Simulation summary

tetragonal BaFe2As2, under biaxial strain of -1.5% in the (110) plane / MACE-MPA-0 (machine-learned potential) / cell volume per atom 19 Å³/atom [measured: unstrained BaFe2As2 (I4/mmm): volume = 20.43 Å³/atom (293 K, diffraction)]
beta-BeO / MACE-MPA-0 (machine-learned potential) / cell volume per atom 7 Å³/atom [measured: volume = 6.97 Å³/atom (diffraction)]
O3-NaVO2, under biaxial strain of +3% in the (001) plane / PBEsol (remark: not the ground state) / cell volume per atom 11 Å³/atom
TiGe2O6 (space group C222), at 2.5 GPa / rigid-ion Morse (force field) / cell volume per atom 17 Å³/atom
potarite (PdHg) (space group No. 123) / PET-OMat-S (machine-learned potential) / cell volume per atom 18 Å³/atom [measured: volume = 16.95 Å³/atom (diffraction)]
YNbCS (space group No. 160), under an applied pressure of 1.5 GPa / PET-MAD-S 1.6 (machine-learned potential) / cell volume per atom 16 Å³/atom
WTi3O8 (space group No. 8), under biaxial strain of -2.4% in the (001) plane / r²SCAN (remark: doubtful: the cell's symmetry or starting geometry may have kept it from a lower structure) / cell volume per atom 11 Å³/atom
Sb2Ga2PAs3 (space group No. 6) / LDA / cell volume per atom 25 Å³/atom
Ti3Ni3GeSi2 (space group No. 174) / MACE-MPA-0 (machine-learned potential) / cell volume per atom 13 Å³/atom
Sr2ZrTiO6 (space group No. 25) / rigid-ion Morse (force field) (remark: doubtful) / cell volume per atom 13 Å³/atom
TiB (space group Pnma), +1% biaxial strain in the (001) plane / LDA / cell volume per atom 10 Å³/atom [measured: unstrained TiB (Pnma): volume = 10.67 Å³/atom (diffraction)]
TaCrCN (space group P3m1) / r²SCAN / cell volume per atom 10 Å³/atom
GeSi9 (space group R3m), -1.6% uniaxial strain along [0001] / PBEsol / cell volume per atom 20 Å³/atom
ReMo3Se8 (space group Imm2) / rev-vdW-DF2 / cell volume per atom 20 Å³/atom
HfTa2C3 (space group No. 71), under biaxial strain of -0.5% in the (001) plane / PW91 / cell volume per atom 12 Å³/atom
Ta2S5 (space group No. 65) / r²SCAN / cell volume per atom 25 Å³/atom
TiS2 (space group No. 164) / r2SCAN+rVV10 / cell volume per atom 19 Å³/atom [measured: volume = 19.14 Å³/atom (diffraction)]
In3P2As (space group Cm), -2% biaxial strain in the (001) plane / PBEsol / cell volume per atom 26 Å³/atom
In4C2Ge (space group No. 160), under an applied pressure of 3 GPa / PET-OMat-S (machine-learned potential) / cell volume per atom 20 Å³/atom
ordered Sn0.125Ge0.875 (space group No. 156) / PET-OMAD-S (machine-learned potential) / cell volume per atom 24 Å³/atom
AuAgSc2 (space group No. 225) / PBE / cell volume per atom 20 Å³/atom
GeSi2N4 (space group No. 6), uniaxial strain ε = -1.5% along [100] / SevenNet-0+D3(BJ) (machine-learned potential) / cell volume per atom 11 Å³/atom
ordered Ta0.4Nb0.6N (space group No. 166), under an applied pressure of 5 GPa / PET-OMat-S (machine-learned potential) / cell volume per atom 11 Å³/atom
Hf2TiN3 (space group No. 164) / PBE / cell volume per atom 11 Å³/atom